| formula | symmetry | system | theory | remark | result | observed |
|---|---|---|---|---|---|---|
| Co6Pd | C2/m | +2.4% biaxial strain in the (001) plane | DFT (PBEsol) | doubtful | E<sub>strain</sub> 12.14 meV per atom | - |
| Y<sub>3</sub>Si<sub>6</sub>N<sub>11</sub> | P4bm | - | PET-OMAD-S (machine-learned potential) | - | atomic volume 11.9 Å³/atom | - |
| germanium | - | two-dimensional structure | BLYP | without LO-TO splitting | highest optical phonon frequency at Γ 295 1/cm | - |
| InScAsCl | R3m | under an applied pressure of 2 GPa | rev-vdW-DF2 | - | atomic volume 27.3 Å³/atom | - |
| InGa<sub>3</sub>TeSe<sub>3</sub> | P3m1 | - | PBE+D3(BJ) | doubtful: the gap is so narrow that the bands may be inverted | electron effective mass m* 0.07 m₀ | - |
| Ni<sub>4</sub>MgPb | P-6m2 | under an applied pressure of 10 GPa | PW91 | - | electronic density of states near the Fermi level (within about 0.2 eV) 0.622 states/eV per atom | - |
| gallium monoarsenide | R-3m | - | GFN1-xTB (tight binding) | - | atomic volume 25.5 Å³/atom | GaAs (F-43m): volume = 22.59 Å³/atom (diffraction) |
| AuCu<sub>9</sub>Ga<sub>2</sub> | P3m1 | ε<sub>biax</sub> = -1.6% in the (0001) plane | PET-OMAD-S (machine-learned potential) | - | E<sub>strain</sub> 4.888 meV per atom; half-trace of the in-plane stress tensor (compression negative) -3.945 GPa | - |